Calculated properties

formula & symmetry & system & lab value & functional & remark & result \\
\hline
MnPdGe (manganese palladium germanide) & P-62m & (10-10) surface plane, film thickness 4.1 Å & - & GGA-PBEsol & - & total magnetic moment per atom 1.33 μB per atom \\
face-centered cubic cobalt metal & - & neutral Co self-interstitial (Co_i), 27-atom cell, μi = μi(pure element) & - & PET-OMat-S (machine-learned potential) & - & formation enthalpy 4.60 eV \\
intermetallic Mg7Li & P-6m2 & substitutional Pb impurity at the Mg site (Pb_Mg) (site 2 of 3), 1-in-21 replacement & - & r2SCAN+rVV10 & - & N(E) within ~0.4 eV of EF 0.336 states/eV per atom \\
PdNiGeSi & P2_1/m & (001) surface plane, film thickness 18.0 Å & - & GGA-PBE & - & vacuum work function 4.56 eV \\
ordered W0.5Mo0.5S2 & - & substitutional vanadium impurity at the Mo site in a sheet, +2% in-plane biaxial strain, 25% V doping & - & SCAN & doubtful: the moment doesn't fit the electron count, so bands are partly filled on this k-mesh & net μ_spin per cell 0.500 Bohr magnetons; largest local magnetic moment (spin contribution) 0.462 Bohr magnetons \\
Chevrel-phase lanthanum molybdenum sulfide & - & neutral Mo-site vacancy (V_Mo), 30-atom cell, μi = μi(pure element) & - & GGA-PBEsol & doubtful: it includes the strain energy of another functional's geometry & formation enthalpy 2.91 eV \\
ordered Sn0.5Si2Ge1.5C & Cm & - & - & GGA-PBEsol & - & atomic volume 17.4 Å^3/atom \\
cupric selenide (CuSe) & P4/nmm & free-standing 2D crystal, 2L & - & LDA & - & theoretical energy band gap 0.00 eV \\
ZrSSe & P3m1 & free-standing 2D crystal, 5L & - & HSE06@PBE & doubtful & ionization potential 6.20 eV \\
antifluorite diberyllium boride & Fm-3m & (111) surface plane, film thickness 13.2 Å & - & r2SCAN+D3(BJ) & - & N(E) within ~0.2 eV of EF 0.355 states/eV per atom \\
Hf2Ta2NbC5 & C2/m & S substituting for C (next to 1 Hf, 2 Nb and 3 Ta), 1 in 15 & - & GGA-PBEsol & - & N(E) within ~0.4 eV of EF 0.279 states/eV per atom \\
Sn2AsI & R-3m & - & - & PET-MAD-S 1.6 (machine-learned potential) & - & formation enthalpy -0.23 eV/atom \\
ordered Ga0.6Al0.4P & R3m & - & - & PBE+D3 & - & theoretical minimum direct band gap 1.859 eV \\
α-PbO2-type tin(IV) oxide & - & (100) surface plane, film thickness 7.1 Å & - & r²SCAN & - & E_surf 1.92 J/m² \\
ordered Al0.5In0.5GaS3 & R3 & neutral In-on-Ga antisite defect (In_Ga) (site 1 of 2), 30-atom cell, μi = μi(pure element) & - & LDA & - & formation enthalpy 0.06 eV \\
Hf3Nb2C2N3 & Imm2 & - & - & r²SCAN & - & atomic volume 11.5 Å^3/atom \\
Hf2TiSnO8 (hafnium titanium tin oxide) & P2 & - & - & MACE-MPA-0 (machine-learned potential) & - & formation enthalpy -3.08 eV/atom \\
orthorhombic NiGe & Pnma & - & - & GGA-PBE & - & N(E) within ~0.2 eV of EF 0.276 states/eV per atom \\
SnSSe & P3m1 & substitutional As impurity at the S site (As_S) (site 3 of 3), 1-in-12 replacement & SnSSe (alloy, P-3m1): band gap 1.59 eV (nanostructure, diffuse reflectance) & HSE06 & - & theoretical max. energy gap near EF 0.416 eV; theoretical electronic gap between occupied and empty levels 0.000 eV; net μ_spin per cell 1 Bohr magnetons; largest local magnetic moment (spin contribution) 0.269 Bohr magnetons \\
YSc2InN4 & P2/m & neutral In vacancy, 32-atom cell & - & GGA-PBEsol & - & avg. 1NN radial relaxation around the defect (+ outward, − inward) 0.114 Å; largest displacement of a host atom 0.135 Å \\
Cu2AsBr & P3m1 & - & - & PBEsol+SOC & - & N(E) within ~0.2 eV of EF 0.325 states/eV per atom; average Fermi velocity 5.413 10⁵ m/s \\
Sn3SSe5 & P3m1 & substitutional Bi impurity at the Sn site (Bi_Sn) (site 3 of 3), 1-in-12 replacement & - & RPBE+D3 & doubtful: the moment doesn't fit the electron count, so bands are partly filled on this k-mesh & net μ_spin per cell 0.556 Bohr magnetons; largest local magnetic moment (spin contribution) 0.045 Bohr magnetons \\
ZrMoN2 (zirconium molybdenum nitride) & P-6m2 & (11-20) surface plane, film thickness 7.3 Å & - & GGA-PBEsol & - & mean nearest-neighbour distance 2.100 Å; z_max − z_min of the slab's atomic positions 6.103 Å; minimum interatomic distance 1.984 Å \\
rock-salt lead monoselenide & - & (110) surface plane, film thickness 13.2 Å & - & LDA & - & ionization potential 4.96 eV \\
Hf2VC3 (hafnium vanadium carbide) & Immm & - & - & GGA-PBEsol & - & density 10.99 g cm⁻³; mean nearest-neighbour distance 2.201 Å; unit-cell edge length a 3.160 Å; b lattice parameter 4.489 Å; lattice constant c 9.459 Å; average distance from Hf to its 6 nearest neighbors 2.258 Å \\
ordered Ta0.5Nb0.5N & P-6m2 & (11-20) surface plane, film thickness 4.4 Å & - & GGA-PBE & - & mean nearest-neighbour distance 2.109 Å; z_max − z_min of the slab's atomic positions 2.796 Å; minimum interatomic distance 2.050 Å \\
ordered Ga0.6Al0.4P0.8As0.2 & Cm & (010) surface plane, film thickness 7.8 Å & - & GGA-PBEsol & - & mean nearest-neighbour distance 2.343 Å; z_max − z_min of the slab's atomic positions 6.460 Å; minimum interatomic distance 2.318 Å \\
intermetallic RuRh & C2/m & (001) surface plane, film thickness 12.3 Å & - & r²SCAN & - & mean nearest-neighbour distance 2.612 Å; z_max − z_min of the slab's atomic positions 10.56 Å; minimum interatomic distance 2.593 Å \\
alpha-gallium sesquioxide & - & - & band gap 5.1 eV (α, corundum) & HSE06@PBE & - & theoretical max. energy gap near EF 3.962 eV; theoretical electronic gap between occupied and empty levels 3.962 eV \\
HfMoO5 & Pm & - & - & GGA-PBE & - & atomic volume 13.9 Å^3/atom \\
alpha-stannous sulfide & Pnma & - & volume 24.19 Å³/atom (diffraction) & PET-OMat-S (machine-learned potential) & - & atomic volume 25.7 Å^3/atom \\
In2Al8P5Sb5 & Cm & - & - & revPBE & doubtful: it includes the strain energy of another functional's geometry & formation enthalpy -0.30 eV/atom \\